DFT results

Calculations on TiWS (titanium tungsten sulfide) [P4/nmm, tetragonal] (no spin) with vdW-DF3-opt2 yield a density of 9.30 g/cm³ and a states at Fermi level of 0.45 per eV per atom. With r2SCAN+rVV10, we obtain for dimorphite (As4S3) [Pnma] a density of 3.55 g/cm³, an energy above competing phases of 16 meV/atom and a cohesive energy of 3.19 eV/atom. As measured, As4S3 (Pnma) has a density of 3.57 g/cm³ (α-dimorphite, X-ray density, X-ray diffraction). Calculations on the (10-1) surface of GaAlO3 [P2/c] with r²SCAN yield an ionization potential of 6.73 eV. With r2SCAN+rVV10, we obtain for La [Pm-3n, cubic] a volume of 35.2 Å³/atom. Experimentally, La (Fm-3m) has a volume of 37.13 Å³/atom (diffraction). Calculations on YBiO4 (yttrium bismuth oxide) [P2/c, monoclinic] with r²SCAN yield a depth of the self-trapped hole's level of 0.97 eV and a hole self-trapping energy of 0.31 eV. With r2SCAN+rVV10, we obtain for Nb3I6F [Cmce, orthorhombic] a bulk modulus of 15 GPa. Calculations on Bi2Sb3As3O12 [Pc, monoclinic] with r²SCAN yield a volume of 16.8 Å³/atom. With r²SCAN, we obtain for intermetallic Rh2TiSn [Pmma, orthorhombic] a calculated band gap of 0.00 eV. Calculations on K3La2V3O12 [C2/c] with r²SCAN yield a shear modulus of 23 GPa and a Young's modulus of 59 GPa. Calculations on K2H2C(OH)2 [P-1, triclinic] with r2SCAN+rVV10 yield a volume of 13.2 Å³/atom. Calculations on K2HfGeO5 [P4/nmm, tetragonal] with r²SCAN yield a magnetic moment of 0.00 μB/atom. With r2SCAN+rVV10, we obtain for Sm5TlSi2 (samarium thallium silicide) [I4/mcm, tetragonal] a volume of 27.0 Å³/atom. With r²SCAN, we obtain for the (010) surface of intermetallic ZrIrGa2 [Cmcm, orthorhombic] a work function of 4.59 eV. With r2SCAN+rVV10, we obtain for the (100) surface of Sn2RuTe2 (tin ruthenium telluride) [P2_1, monoclinic] a surface energy of 0.55 J/m2. With the study of a defect (r2SCAN, against HSE06's band edges), we obtain for F vacancy in ErOF [Pnma] a defect's formation energy in mid-gap, under the growth that favours it of -0.81 eV. With r²SCAN, we obtain for La2Tl [P-6m2] a shear modulus of 21 GPa and a Young's modulus of 54 GPa. With r2SCAN+rVV10, we obtain for 2H ε-GaSe a magnetic moment of 0.00 μB/atom. With r2SCAN+rVV10, we obtain for Ta12SnSe3 (tantalum tin selenide) [P4mm, tetragonal] a volume of 18.6 Å³/atom. With r2SCAN+D4, we obtain for Ta2W2O11 (tantalum tungsten oxide) [R-3m, rhombohedral] a formation energy of -2.67 eV/atom. Calculations on BaB3P5 [P-42_1m, tetragonal] with GGA-PBEsol yield a shear modulus of 53 GPa and a Young's modulus of 131 GPa. Calculations on Sr2SnO3 [P21/c] with r²SCAN yield a formation energy of -2.46 eV/atom. With r2SCAN+rVV10, we obtain for the (102) surface of ordered MgTe0.5Se0.5 [I-42d, tetragonal] an ionization potential of 6.13 eV. With r²SCAN, we obtain for the (01-14) surface of Ti4ON [P-3m1] a surface energy of 2.21 J/m2. With the study of adsorption in HSE06 (starting from r2SCAN+rVV10's structures), we obtain for the (100) surface of Rb2CuAs (rubidium copper arsenide) [Cmcm, orthorhombic] (slab: large) (remark: at this coverage) an adsorption energy of H by HSE06 of 0.47 eV.